Computed values

Formula; Symmetry; Theory; Result; measured
PbCl2-type barium bromide chloride; -; a symmetry test for piezoelectricity; "size of the longitudinal piezoelectric coefficient d along c 0.0 pC/N; largest coupling of a longitudinal thickness vibration 0.0 %; largest longitudinal piezoelectric strain coefficient 0.0 pC/N; largest longitudinal piezoelectric stress coefficient 0.00 C/m²; largest longitudinal piezoelectric voltage coefficient 0 mV m/N; hydrostatic piezoelectric coefficient 0.0 pC/N"; -
Rb2Hg3S4; Ibam; r2SCAN+rVV10; volume 27.2 Å³/atom; -
Sn3(PO4)F3; R3; r2SCAN+rVV10; volume 16.6 Å³/atom; volume 17.34 Å³/atom (diffraction)
Yb7Au3; P63mc; r²SCAN; volume 28.4 Å³/atom; volume 30.34 Å³/atom (diffraction)
LaCd; Pmma; GGA-PBEsol; volume 27.6 Å³/atom; LaCd (Pm-3m): volume 29.66 Å³/atom (diffraction)
CsTaTe3; C2221; r2SCAN+rVV10, for its lowest face; "surface energy 0.22 J/m²; work function 3.88 eV"; -
BaAg2Te2; C2/m; r²SCAN; "density 6.44 g/cm³; energy above competing phases 24 meV/atom; cohesive energy 3.37 eV/atom"; -
fergusonite yttrium niobate; C2/c; HSE06, of the electrons alone, at long wavelengths; "birefringence 0.106; refractive index 2.054"; -
Na5NbO5; C2/c; DD-r2SCANH with spin-orbit coupling; calculated band gap 5.98 eV; -
KNbTe2; P-6m2; r2SCAN+rVV10; volume 27.9 Å³/atom; -
RbAsS2; C2/c; r2SCAN+rVV10; "field gradient Vzz at As -17.56 10²¹ V/m²; asymmetry η of the gradient at As 0.84; quadrupole resonance frequency of ⁷⁵As 73.4 MHz; quadrupole coupling of ⁷⁵As 132.0 MHz"; -
Ho6BiSbO6; Cm; r²SCAN; volume 18.2 Å³/atom; -